First-principles data

α-CaB4O7
functional: DFT (r2SCAN)
formation energy per atom: -2.80 eV per atom
measured: formation enthalpy = -798.3 kcal/mol, or -2.885 eV/atom (298 K, crystalline)

ferroelectric NaNO2
functional: PBE+D3
c33: 66.8 GPa
c44: 13.3 GPa
c66: 9.6 GPa

Ag5 Cs1 Te3 in P4_2/mnm
functional: rev-vdW-DF2
volume per atom: 27.1 Å3/atom
measured: volume = 27.51 Å³/atom (diffraction)

claudetite (As2O3) in P21/c
functional: r2SCAN+D4
computed band-gap energy: 4.27 eV
measured: band gap = 4.0 eV (monoclinic)

Bi2 Mn1 Te4 in R-3m
functional: PBE+U
remark: without LO-TO splitting
highest phonon wavenumber at q = 0 (without LO–TO splitting): 148 cm^-1

B2 C1 Ni2 Y1 in I4/mmm
functional: revPBE
volume per atom: 11.1 Å3/atom

Cs1 Er1 Te3 Zn1 in Cmcm
functional: DFT-PBE
volume per atom: 37.2 Å3/atom
measured: volume = 35.01 Å³/atom (153 K, diffraction)

Na1 P2 S6 Sm1 in P2_1/c
functional: DFT (r2SCAN)
lattice parameter along the a axis: 11.722 Å
lattice constant b: 7.356 Å
length of lattice vector c: 11.123 Å
lattice angle β: 111.60 degrees